We ran r2SCAN+U on ZnNi$_2$O$_4$ [P1, No. 1] and found that its average Bader volume of Zn is 10.1 Å3, its average Bader volume of Ni is 7.7 Å3 and its average Bader volume of O is 10.9 Å3.

We ran r2SCAN+rVV10 on ordered Sr$_{0.5}$Ca$_{0.5}$S [P4/nmm, No. 129] and found that its bulk/shear modulus ratio is 1.48, its longitudinal sound velocity is 5.90 km s⁻¹, its transverse wave speed c$_T$ is 3.52 km s⁻¹, its mean sound velocity v$_m$ is 3.89 km s⁻¹, its Debye temp. is 396 K and its minimum lattice thermal conductivity is 0.84 W/m·K.

When K$_2$TiOS$_2$ [C2/c, No. 15] is calculated with r2SCAN, the minimum Ti–O interatomic distance is 1.70 Å, the minimum Ti–S interatomic distance is 2.39 Å and the minimum K–O interatomic distance is 2.63 Å.

We ran r2SCAN on HgBeS$_2$ [I-42d, No. 122] and found that its bulk/shear modulus ratio is 2.19, its longitudinal sound velocity is 4.56 km s⁻¹, its transverse wave speed c$_T$ is 2.43 km s⁻¹, its mean sound velocity v$_m$ is 2.72 km s⁻¹, its Debye temp. is 302 K and its minimum lattice thermal conductivity is 0.73 W/m·K.

We ran r2SCAN on PbCd$_6$O$_8$ [Fm-3m, No. 225] and found that its formation energy per atom is -1.19 eV per atom.

When Pt$_2$NiGa [I4/mmm, No. 139] is calculated with r2SCAN, the formation energy per atom is -0.45 eV per atom.

When Ba$_2$Sr [I4/mmm, No. 139] is calculated with r2SCAN, the real part of the dielectric constant at a wavelength of 633 nm is -5.4 and the Im(ε) at 633 nm is 7.3.

When La$_6$P$_5$ [C2/m, No. 12] is calculated with r2SCAN+rVV10, the Fermi-level DOS projected onto La 5d orbitals (per eV per La atom) is 0.61, the Fermi-level DOS projected onto La 4f orbitals (per eV per La atom) is 0.049 and the Fermi-level DOS projected onto P 3p orbitals (per eV per P atom) is 0.054.

We ran r2SCAN on Sc$_5$Ir$_2$ [C2/c, No. 15] and found that its plasma energy is 1.61 eV, its r.m.s. Fermi speed is 1.55 ×10⁵ m/s, its product of resistivity and mean free path is 32.5 ×10⁻¹⁶ Ω m², its smallest principal plasma frequency is 1.15 eV, its highest plasma frequency ω$_p$ in any direction is 1.85 eV and its ρλ along the most favorable axis is 23.3 ×10⁻¹⁶ Ω m².

When LaGaAl [Pnma, No. 62] is calculated with r2SCAN, the volume per atom is 23.5 Å3/atom.

When WNBr$_3$ [P-1, No. 2] is calculated with r2SCAN+rVV10, the W 5d orbital occupancy per atom is 3.7, the occupied W 5d band center relative to the valence band maximum is -3.55 eV, the N 2p orbital occupancy per atom is 3.8, the occupied N 2p band center relative to the valence band maximum is -3.40 eV, the Br 4p orbital occupancy per atom is 5.2 and the occupied Br 4p band center relative to the valence band maximum is -1.72 eV.

We ran r2SCAN on Hf$_2$CoGa$_3$ [Cm, No. 8] and found that its Fermi-level DOS projected onto Hf 5d orbitals (per eV per Hf atom) is 0.59, its Fermi-level DOS projected onto Co 3d orbitals (per eV per Co atom) is 0.77, its Fermi-level DOS projected onto Ga 4s orbitals (per eV per Ga atom) is 0.016 and its Fermi-level DOS projected onto Ga 4p orbitals (per eV per Ga atom) is 0.15.

We ran r2SCAN+rVV10 on radium uranium sulfide (Ra4US6) [#167] and found that its average Bader volume of Ra is 32.0 Å3, its average Bader volume of U is 19.2 Å3 and its average Bader volume of S is 33.7 Å3.

We ran r2SCAN on cobalt phosphosulfide [P2$_1$3, No. 198] and found that its minimum P–S interatomic distance is 2.15 Å and its minimum Co–P interatomic distance is 2.25 Å.

When praseodymium palladium germanide (PrPd2Ge) [#62] is calculated with r2SCAN, the spectral extent of optical hyperbolicity is 0.00 eV and the average interband ε₂ between 800 and 2500 nm is 31.

We ran r2SCAN on TiNbGe$_2$As$_2$ [P4mm, No. 99] and found that its bare intraband plasma frequency ħω_p is 3.37 eV, its minimum unscreened plasma energy over polarizations is 1.91 eV, its energy of the lowest plasmon mode is 19.30 eV, its fraction of incident sunlight absorbed by an opaque specimen is 50 %, its T$_{lum}$ (film thickness 10 nm) is 19 % and its spectral extent of optical hyperbolicity is 0.00 eV.

We ran r2SCAN on CrMnPt6 [P-6m2] and found that its electronic density of states at the Fermi level N(E$_F$) is 1.08 per eV per atom.

When Sr$_2$PtO$_3$ [Immm, No. 71] is calculated with r2SCAN, the average Bader volume of Sr is 16.3 Å3, the average Bader volume of Pt is 18.1 Å3 and the average Bader volume of O is 13.6 Å3.

When LaAgTeSe [P2$_1$/c, No. 14] is calculated with r2SCAN+rVV10, the bulk/shear modulus ratio is 2.27, the longitudinal sound velocity is 3.58 km s⁻¹, the transverse wave speed c$_T$ is 1.89 km s⁻¹, the mean sound velocity v$_m$ is 2.11 km s⁻¹, the Debye temp. is 211 K and the minimum lattice thermal conductivity is 0.46 W/m·K.

We ran r2SCAN+rVV10 on Cs$_3$La$_3$HfS$_8$ [R-3m, No. 166] and found that its energy above the convex hull is 40 meV per atom, its atomisation energy per atom is 5.19 eV per atom, its density is 4.25 g/cc and its SOC-corrected formation energy is -2.105 eV per atom.

Measurements on NiS (R3m) find a volume of 14.02 Å³/atom (diffraction). We ran r2SCAN on nickel(II) sulfide [P6$_3$/m, No. 176] and found that its volume per atom is 18.2 Å3/atom.

We ran r2SCAN on CaPd$_4$Ga$_8$ [I4/mmm, No. 139] and found that its shear modulus of elasticity is 47.2 GPa, its modulus of elasticity in tension is 124 GPa, its Poisson ratio is 0.31, its density is 8.01 g/cc, its hydrostatic bulk modulus is 110 GPa and its universal elastic anisotropy (A$_U$) is 0.10.

When LaRuSn$_3$ [Pm-3n, No. 223] is calculated with r2SCAN, the Sn 5s orbital occupancy per atom is 1.4, the DOS-weighted average of E − E$_F$ over occupied Sn 5s states is -7.53 eV, the Sn 5p orbital occupancy per atom is 2.5 and the DOS-weighted average of E − E$_F$ over occupied Sn 5p states is -2.94 eV.

When Zr$_4$MnGa$_3$ [Pmm2, No. 25] is calculated with r2SCAN, the nearest-neighbour Ga–Ga distance is 2.52 Å, the minimum Mn–Ga interatomic distance is 2.55 Å, the minimum Zr–Ga interatomic distance is 2.81 Å and the minimum Zr–Mn interatomic distance is 2.81 Å.